First-principles data

GGA-PBE gives WCu (Pm-3m) a formation energy of 0.63 eV per atom. GGA-PBE predicts that C3Si (R3m) has a formation energy of 0.42 eV per atom. optB88-vdW predicts that IrPdGe2 (Pmc21) has a formation energy of -0.38 eV per atom. rev-vdW-DF2 gives ScGe₂SbTe₅ (P3m1) a formation energy of -0.41 eV per atom. GGA-PBE predicts that NiC (Fm-3m) has a formation energy of 1.03 eV per atom. LDA predicts that Sc₂YN₃ (P2/m) (remark: doubtful: it includes the strain energy of another functional's geometry) has a formation energy of -2.18 eV per atom. GGA-PBE gives CoAgK₂F₆ (Fm-3m) (remark: doubtful: it includes the strain energy of another functional's geometry) a formation energy of -2.07 eV per atom. GGA-PBEsol predicts that willemite-II Si3N4 (I-43d) has a formation energy of -1.09 eV per atom. When Si3N4 (P63) is measured, the formation enthalpy is -828 kJ/mol (powder, 298.15 K, fluorine combustion calorimetry). GGA-PBEsol predicts that Cu₅Nb (P6₃22) (remark: doubtful: it includes the strain energy of another functional's geometry) has a formation energy of 0.16 eV per atom. GGA-PBEsol gives In₅As₂Sb₃ (R3m) a formation energy of -0.11 eV per atom. r²SCAN predicts that Mg4WSiO8 (P3m1) has a formation energy of -2.57 eV per atom. PET-OMat-S (machine-learned potential) predicts that Ba2Pd4PAs3 (P4mm) has a formation energy of -0.76 eV per atom. r²SCAN gives Hg₃Pb₂SeTe₄ (Imm2) a formation energy of -0.25 eV per atom. GGA-PBEsol gives K₃P (P6₃/mmc) a formation energy of -0.22 eV per atom. GGA-PBEsol predicts that ZrHfO₄ (P4/mmm) has a formation energy of -3.57 eV per atom. MS2 gives CaF2-type Ga₂Pt a formation energy of -0.60 eV per atom.